{"compound": "Ca₂LaN", "space_group": "P4/nmm", "method": "r²SCAN", "V/N [Å^3/atom]": 29.2}
{"compound": "anti-CdI2-type Ti2O", "space_group": "P-3m1", "method": "r²SCAN", "r2SCAN resistivity of a square wire of width 8 nm at room temperature, including any spin-orbit correction [μΩ cm]": 22.6, "electron transport relaxation time τtr at room temperature (Drude model, r2SCAN, incl. any SOC correction) [fs]": 17.4, "r2SCAN Ziman electron-phonon resistivity at 77 K, SOC-corrected where applicable [μΩ cm]": 1.15, "plasma energy ħω_p calculated with r2SCAN, including any SOC shift [eV]": 3.80, "r2SCAN phonon-limited temperature coefficient of resistivity α at room temperature with any correction for spin-orbit coupling [% per K]": 0.435, "resistivity anisotropy ρ_max/ρ_min": 2.23}
{"compound": "Ti₃GeN₂", "space_group": "P6₃/mmc", "method": "r²SCAN+DMFT at 600 K with no U on the anions", "conductivity spectral weight from 0 to 0.5 eV in DMFT, normalised to its band-theory value [%]": 102, "visible light transmittance of a 10 nm metal film (DMFT) [%]": 28, "DMFT solar absorptance of a flat surface [%]": 34.7, "DMFT absorption coefficient at 5000 nm [per μm]": 33.2, "reflectivity at 5000 nm (DMFT) [%]": 89, "energy gap of the paramagnetic phase in the DMFT optical-response calculation [eV]": 0.0}
{"compound": "Na2In3Ge", "space_group": "Cm", "method": "r²SCAN", "total magnetic moment per atom [Bohr magnetons per atom]": 0.00}
{"compound": "MgHgZn₂O₄", "space_group": "I-42m", "system": "temperature: 300", "method": "Boltzmann equation in the hybrid HSE06", "HSE06-BTE ⟨κl⟩ at room temperature [W/(m·K)]": 6.08, "κL along the lowest-κ direction at room temperature (HSE06, BTE) [W/(m·K)]": 4.66, "anisotropy factor κ_lat(max)/κ_lat(min) at room temperature from the BTE with the HSE06 hybrid functional": 1.46, "HSE06 mean relative line width of the phonon modes at room temperature from the Peierls-Boltzmann equation [%]": 1.90, "off-diagonal fraction κOD/κL at room temperature from phonon Boltzmann transport at the HSE06 level [%]": 3.00}
{"compound": "K6Si10O23", "space_group": "Amm2", "system": "(011) surface", "method": "r²SCAN", "surface energy [J m-2]": 0.74}
{"compound": "Nb3AlC2", "space_group": "P63/mmc", "method": "anisotropic Eliashberg theory in r²SCAN", "Tc within anisotropic Migdal-Eliashberg theory at the r2SCAN level [K]": 0.6}
{"compound": "Ca₃InN₃", "space_group": "P6₃/m", "method": "r²SCAN", "formation energy per atom [eV per atom]": -0.74}
{"compound": "AgC₃N₄H₂", "space_group": "Pna2₁", "method": "r²SCAN", "max. k_t² [%]": 0.8, "maximum longitudinal piezoelectric stress coefficient [C m⁻²]": 0.10, "largest transverse piezoelectric stress coefficient e31,f of a film clamped in plane [C m⁻²]": 0.13, "maximum longitudinal piezoelectric voltage coefficient [mV m/N]": 180.2, "max. harvester FoM e31,f²/ε [GPa]": 0.4, "hydrostatic charge constant (dh) [pC/N]": 9.0}
{"compound": "CaAg₂In", "space_group": "Fm-3m", "method": "r²SCAN", "total magnetic moment per atom [Bohr magnetons per atom]": 0.00}
{"compound": "alpha-As₂Te₃", "method": "r²SCAN", "ion-clamped dielectric constant (r²SCAN)": 29.61}
{"compound": "LaBiO₃", "space_group": "R3c", "method": "r²SCAN, of the electrons alone, at long wavelengths", "Δn": 0.047, "refractive index": 2.257}
{"compound": "SrZrSe₃", "space_group": "Pnma", "method": "AMSET without the carriers' screening of phonons (r²SCAN's bands fitted to HSE06's, with spin-orbit coupling)", "Fröhlich scattering fraction for holes in the impurity-free crystal at 900 K [%]": 99, "best-to-worst-axis S²σ ratio at 900 K from AMSET, at the hole concentration that maximises the best-axis S²σ": 7.5, "peak thermoelectric power factor (PF) for holes along the most favorable axis calculated with AMSET at 900 K [μW/(cm K²)]": 5.8, "AMSET-predicted p-type electrical conductivity at a carrier density of 10¹⁹ cm⁻³ and T = 900 K [S/cm]": 13, "hole mobility at p = 10¹⁹ cm⁻³ and 900 K (AMSET) [cm²/(V s)]": 8}
{"compound": "Li₂FeScSi₄O₁₂", "space_group": "C2", "system": "(10-1) facet", "method": "r²SCAN+U", "surface energy [J m-2]": 1.29}
{"compound": "Cu2BeSnTe4", "space_group": "I-4", "method": "r²SCAN", "clamped-ion dielectric permittivity ε(∞)": 13.18}
{"compound": "TaNiOs", "space_group": "P2₁/m", "method": "r²SCAN", "bulk modulus B [GPa]": 261}
{"compound": "AgV3O8", "space_group": "P21/m", "method": "DD-RSH-CAM with spin-orbit coupling", "computed VBM–CBM gap [eV]": 3.10}
{"compound": "Ho₃GaTe₂", "space_group": "C2/m", "method": "r²SCAN+rVV10", "remark": "4f moments left out", "total magnetic moment per atom [Bohr magnetons per atom]": 0.00}
{"compound": "MgCd₂ZnSe₄", "space_group": "I-4", "method": "r²SCAN", "total magnetic moment per atom [Bohr magnetons per atom]": 0.00}
{"compound": "MgGa₂SnAs₄", "space_group": "I-42m", "method": "HSEsol", "remark": "without LO-TO splitting", "ω_max(Γ) [cm⁻¹]": 329}
{"compound": "Bi₂Se₃", "space_group": "R-3m", "method": "r²SCAN", "remark": "the doped crystal may be unstable", "electron-phonon coupling strength calculated with r2SCAN for 0.05 added electrons per atom": 0.45, "ω_log (r2SCAN, electron doping of 0.05 e/atom) [meV]": 5.3, "r2SCAN superconducting transition temperature from anisotropic theory with 0.05 added electrons per atom [K]": 0.3, "r2SCAN-calculated critical temperature for superconductivity at an electron doping level of 0.05 per atom [K]": 0.3}
{"compound": "CaAl₂O₄", "space_group": "P2₁/m", "system": "temperature: 300, mass of: Ca, mass: 10.0", "method": "Boltzmann equation in r²SCAN, with Ca's mass set to 10", "relative coherence contribution to the lattice thermal conductivity at room temperature (BTE, r2SCAN, one element's mass changed) [%]": 2.16, "relative weight of four-phonon processes in the scattering of heat-conducting phonons at room temperature after changing the mass of one atomic species (r2SCAN Boltzmann transport) [%]": 3.1, "mean free path above which phonons carry half of the heat at room temperature (Boltzmann transport equation, r²SCAN, altered mass for one element) [nm]": 51.0, "BTE-calculated LTC along the a axis at room temperature using r2SCAN with one element assigned a different mass [W/(m·K)]": 38.73, "b-axis lattice thermal conductivity at room temperature (BTE, r2SCAN) with the atomic mass of one element changed [W/(m·K)]": 22.97, "κL along c at room temperature (r2SCAN BTE, mass of one atomic species changed) [W/(m·K)]": 16.17}
{"compound": "BiSbTeSe2", "space_group": "R3m", "method": "r²SCAN+rVV10", "lattice thermal conductivity along the most conductive direction at room temperature (BTE, r2SCAN) [W/(m·K)]": 2.15}
{"compound": "Sc₆CoRu₅", "space_group": "Immm", "method": "r²SCAN", "shear modulus G [GPa]": 57, "Young's modulus (Y) [GPa]": 150}
{"compound": "NbBO₄", "space_group": "I4₁/amd", "method": "first-order quasi-harmonic phonons in HSE06 (with r²SCAN's k-mesh correction)", "HSE06 equilibrium volume at room temperature with phonon contributions [Å^3/atom]": 8.85, "fraction of the positive contribution to thermal expansion canceled by modes with negative Grüneisen parameters at room temperature (HSE06) [%]": 2, "experiment": "volume 8.81 Å³/atom (diffraction)"}
{"compound": "Th₃Co₂Sn₇", "space_group": "Cmmm", "method": "r²SCAN", "bulk modulus B [GPa]": 96}
{"compound": "K2BeSe2", "space_group": "Ibam", "method": "HSE", "computed VBM–CBM gap [eV]": 3.67}
{"compound": "CaPtGa3", "space_group": "I4mm", "method": "r²SCAN", "formation energy per atom [eV per atom]": -0.72}
{"compound": "Co7Pt6", "space_group": "R-3m", "method": "r²SCAN", "total magnetic moment per atom [Bohr magnetons per atom]": 1.24}
{"compound": "La₂ZnSnBi₃", "space_group": "P-4m2", "method": "GGA-PBEsol", "shear modulus G [GPa]": 29, "Young's modulus (Y) [GPa]": 75}
{"compound": "NbO(AsO₄)", "space_group": "P4/n", "method": "DD-r²SCANH with spin-orbit coupling", "computed VBM–CBM gap [eV]": 5.92}
{"compound": "Zr₃BN", "space_group": "Cmcm", "method": "anisotropic Eliashberg theory in r²SCAN", "r2SCAN superconducting critical temperature from the anisotropic Eliashberg equations with any spin–orbit coupling (SOC) correction applied [K]": 2.0}